Simulation summary

crystal & symmetry & system & functional & volume per atom [A^3/atom] & experiment \\
\hline
BiSb & R3m & - & r2SCAN+rVV10 & 33.2 & - \\
monoclinic LiNi₃O₆ & C2/m & - & r2SCAN+U & 10.0 & - \\
NaTl2YCl6 & I4/m & - & r2SCAN+rVV10 & 27.9 & - \\
trigonal Th₁₀Sn₇ & P3̄1m & - & DFT (PBE) & 30.8 & - \\
trigonal Ba₃HfTi₂O₉ & P3̄m1 & - & r2SCAN+rVV10 & 13.2 & - \\
tetragonal CaHF & P4₂/mmc & - & DFT (r2SCAN) & 13.3 & - \\
hexagonal AuPbSn & P6₃mc & - & r2SCAN+rVV10 & 25.9 & - \\
cubic ThIrSb & F4̄3m & - & r2SCAN+D4 & 25.2 & - \\
orthorhombic LiVO₂(OH)₂ & Fdd2 & - & DFT (r2SCAN) & 9.3 & - \\
hexagonal RbNi₄Sn₅ & P6̄m2 & - & DFT (PBE) & 22.3 & - \\
hexagonal LaZnGa & P6₃mc & - & DFT (PBEsol) & 22.2 & - \\
cubic YNiSb & F4̄3m & - & DFT (r2SCAN) & 21.1 & volume 20.96 Å³/atom (diffraction) \\
Zr2Ir3Ga & P63/mmc & - & DFT (r2SCAN) & 16.6 & - \\
cubic Cu₃PaTe₄ & P4̄3m & - & r2SCAN+rVV10 & 28.1 & - \\
tetragonal Pd₅TlP & P4/mmm & - & DFT (r2SCAN) & 15.9 & - \\
tetragonal SrTh₄N₅ & P4/nmm & - & r2SCAN+rVV10 & 17.5 & - \\
BaCdZnF6 & Cmcm & - & DFT (r2SCAN) & 14.0 & - \\
BiBO3 & R-3c & - & r2SCAN+rVV10 & 12.9 & BiBO3 (P21/c): volume 13.07 Å³/atom (diffraction) \\
ScInS2 & P63/mmc & - & DFT (r2SCAN) & 22.5 & - \\
tetragonal MgTi₃Mo₂Cu₂ & P4/mmm & - & DFT (r2SCAN) & 15.4 & - \\
triclinic NiSe₂ & P1̄ & - & r2SCAN+rVV10 & 19.0 & NiSe2 (Pa-3): volume 17.67 Å³/atom (diffraction) \\
tetragonal Li₂CN₂ & I4/mmm & - & DFT (r2SCAN) & 11.6 & volume 11.78 Å³/atom (diffraction) \\
orthorhombic BaPd₂ & Imma & - & r2SCAN+rVV10 & 23.6 & - \\
B2 LuIr & Pm-3m & - & DFT (PBE) & 19.0 & volume 18.50 Å³/atom (diffraction) \\
bcc Dy & - & spin-unpolarized & DFT (r2SCAN) & 31.9 & Dy (P63/mmc): volume 31.53 Å³/atom (49 K, diffraction) \\
NaCl-type LaN & - & - & DFT (PBE) & 18.7 & volume 18.30 Å³/atom (diffraction) \\
orthorhombic CuMgF₄ & Cmmm & - & DFT (r2SCAN) & 11.3 & - \\
orthorhombic InAsO₄ & Cmcm & - & r2SCAN+rVV10 & 12.8 & - \\
tetragonal Er₂ScNi₂ & I4/mmm & - & DFT (r2SCAN) & 19.8 & - \\
BaLa3Ga5Al & Amm2 & - & DFT (r2SCAN) & 27.5 & - \\
rhombohedral ScIr₄In₄ & R3̄m & - & DFT-LDA & 17.5 & - \\
monoclinic WMo₂O₉ & P2₁/m & - & r2SCAN+rVV10 & 12.3 & - \\